Simulation summary

[HSE06] 1T-PdSe2, +2% strain along [0001], no Poisson relaxation: computed band gap = 0.00 eV [experimental value: unstrained PdSe2 (layered pentagonal, Pbca): band gap = 0.5 eV (optical transmission and reflection)]
[mTASK] NaCd2GaSe3S (space group No. 8): computed band gap = 2.93 eV
[PBEsol] ordered Cd0.75Hg0.25Se0.5Te0.5 (space group No. 156): computed band gap = 0.00 eV
[rev-vdW-DF2] 2H-WS2 (space group No. 194), [1-100] axis strained uniaxially by +1%: computed band gap = 0.94 eV [experimental value: WS2 (layered van der Waals crystal, P63/mmc): band gap = 1.4 eV (300 K, ionic liquid-gated ambipolar transistor transfer curves)]
[HSE06] ordered Na2CdSTe0.5Se0.5 (space group No. 8): computed band gap = 2.02 eV
[HSE06] K2Li2SSe (space group P4mm): computed band gap = 3.94 eV
[r2SCAN] Sc3Sb2 (space group R-3m), on the lattice of Sc3Bi2: computed band gap = 0.00 eV
[HSE06] MgGeO3 ilmenite: computed band gap = 5.92 eV [experimental value: MgGeO3 (Pbca): optical gap = 5.68 eV (polycrystal, 295 K, diffuse reflectance)]
[LDA] ordered Sn0.5Si0.5SSe (space group No. 5): computed band gap = 1.36 eV
[HSE06] Pb3ZnSeTe3 (space group No. 8) (remark: doubtful: the k-points may have missed a band edge, or a crossing of bands): computed band gap = 1.17 eV
[HSEsol] HfVI6 (space group C2/m), +1.5% biaxial strain in the (0001) plane, other dimensions held: computed band gap = 2.37 eV
[PBEsol] TiAs (space group P-6m2), -3% biaxial strain in the (0001) plane, other dimensions held: computed band gap = 0.00 eV [experimental value: unstrained TiAs (P63/mmc): band gap = 0 eV (metallic, no gap)]
[r²SCAN+D3(BJ)] Ta2CSi (space group No. 26): computed band gap = 0.00 eV
[HSE06] Fe2Si (space group No. 164), [0001]–[11-20] shear strain: +1.5%: computed band gap = 0.00 eV
[HSE06] ordered CsCl0.2I0.8 (space group No. 71): computed band gap = 4.87 eV
[HSE12s+SOC] ScAl2B6 (space group No. 191): computed band gap = 0.00 eV
[PBEsol+SOC] Gd3ScO (space group No. 221) (remark: not the ground state): computed band gap = 0.00 eV
[r2SCAN] MoAs2 (space group No. 227): computed band gap = 0.00 eV [experimental value: MoAs2 (C2/m): band gap = 0 eV (a metal, no gap)]
[B3LYP] chalcopyrite ZnSnP2, (001)-plane biaxial strain: +2%, cell clamped out of plane: computed band gap = 1.71 eV [experimental value: unstrained ZnSnP2 (chalcopyrite, I-42d): band gap = 1.45 eV]
[r2SCAN] ordered MgSe0.5S0.5 (space group No. 156), (1+1) SL: computed band gap = 3.54 eV
[r2SCAN] TiNbAgAl5 (space group No. 123), at the lattice parameters of TiNbCuAl5: computed band gap = 0.00 eV
[HISS] YScSe2 (space group No. 160): computed band gap = 0.00 eV
[HSE06] Zr4Ag4Al3Ga (space group Imm2): computed band gap = 0.00 eV
[HSE06] ordered Ga0.8Al0.2Sb (space group No. 44): computed band gap = 0.99 eV [experimental value: Ga0.8Al0.2Sb (alloy, F-43m): band gap = 0.94 eV (300 K, cast ingot, p-type 8.6e17 to 2.8e18 cm-3, optical)]